DFT results

Pd<sub>2</sub>Sn<sub>3</sub>Sb [P-4m2]; DFT-r2SCAN; atomic volume 23.1 Å³ per atom
NaCrAs [Pnma]; r²SCAN+rVV10; atomic volume 19.5 Å³ per atom
Cs2Sr(O2)2 [I-42d]; DFT-r2SCAN; atomic volume 20.5 Å³ per atom
KCrP2S7 [C2]; DFT-PBE; atomic volume 25.1 Å³ per atom; vs expt.: volume 23.16 Å³/atom (diffraction)
Lu<sub>2</sub>Co<sub>9</sub>Pt<sub>7</sub> [P4/mmm]; DFT-PBEsol; atomic volume 13.4 Å³ per atom
Sr3MnN3 [P63/m]; DFT-r2SCAN; atomic volume 19.1 Å³ per atom
Pt<sub>2</sub>Pb<sub>3</sub> [P6<sub>3</sub>/mmc]; DFT-r2SCAN; atomic volume 24.3 Å³ per atom
BaZnSiS<sub>4</sub> [Ama2]; r²SCAN+rVV10; atomic volume 24.6 Å³ per atom
TiTe<sub>2</sub> [R-3m]; r²SCAN+D4; atomic volume 28.6 Å³ per atom; vs expt.: TiTe2 (P-3m1): volume 26.76 Å³/atom (diffraction)
La2FeCrO6 [P21/c]; r²SCAN+rVV10; atomic volume 11.8 Å³ per atom
MnFe3B [Amm2]; DFT-r2SCAN; atomic volume 10.5 Å³ per atom
Ba<sub>2</sub>TiGeO<sub>6</sub> [Fm-3m]; DFT-r2SCAN; atomic volume 12.3 Å³ per atom
KFeAs [P4/nmm]; DFT-r2SCAN; atomic volume 23.1 Å³ per atom
Li2FeVO4 [Cm]; DFT-r2SCAN; atomic volume 8.7 Å³ per atom
Sc3MnC4 [Immm], ISPIN = 1; DFT-r2SCAN; atomic volume 11.1 Å³ per atom
VO<sub>2</sub> [I4<sub>1</sub>/amd], non-spin-polarized; DFT-r2SCAN; atomic volume 10.5 Å³ per atom; vs expt.: VO2 (P21/c): volume 9.84 Å³/atom (diffraction)
TaCoGe [P4/nmm]; DFT-r2SCAN; atomic volume 14.0 Å³ per atom
Lu<sub>2</sub>Cd<sub>3</sub>S<sub>6</sub> [C2/m]; r²SCAN+rVV10; atomic volume 21.9 Å³ per atom
AgAsS<sub>2</sub> [P2<sub>1</sub>/c]; DFT-PBE; atomic volume 23.0 Å³ per atom; vs expt.: AgAsS2 (R-3): volume 21.44 Å³/atom (diffraction)
UPdAs [P6<sub>3</sub>/mmc]; DFT-r2SCAN; atomic volume 20.9 Å³ per atom
CsAgZrTe<sub>3</sub> [Cmcm]; r²SCAN+rVV10; atomic volume 33.1 Å³ per atom
Cu3AuZn4 [Im-3m]; DFT-r2SCAN; atomic volume 13.4 Å³ per atom
MnBr2 [P-31m]; DFT-r2SCAN; atomic volume 25.9 Å³ per atom
Ni<sub>6</sub>SnTeSe [I4mm]; DFT-r2SCAN; atomic volume 14.4 Å³ per atom
Fe2Pd3Pt3 [Pmmm]; DFT-PBE; atomic volume 14.8 Å³ per atom
NdMg<sub>3</sub> [Fm-3m]; DFT-r2SCAN; atomic volume 25.3 Å³ per atom; vs expt.: volume 25.23 Å³/atom (diffraction)
KCrF4 [Cmcm]; r²SCAN+U; atomic volume 14.9 Å³ per atom
Be<sub>3</sub>Cd<sub>2</sub>Si<sub>5</sub>P<sub>10</sub> [C2]; DFT-PBE; atomic volume 18.7 Å³ per atom
ordered PdIn<sub>0.75</sub>Al<sub>0.25</sub> [Pm-3m]; DFT-r2SCAN; atomic volume 19.2 Å³ per atom
ZrNiAl [P-62m]; DFT-PBE; atomic volume 16.1 Å³ per atom
K<sub>3</sub>As<sub>7</sub> [P-3]; DFT-PBE; atomic volume 36.3 Å³ per atom
BaCaAl<sub>4</sub>O<sub>8</sub> [Imm2]; DFT-HSE06; atomic volume 13.2 Å³ per atom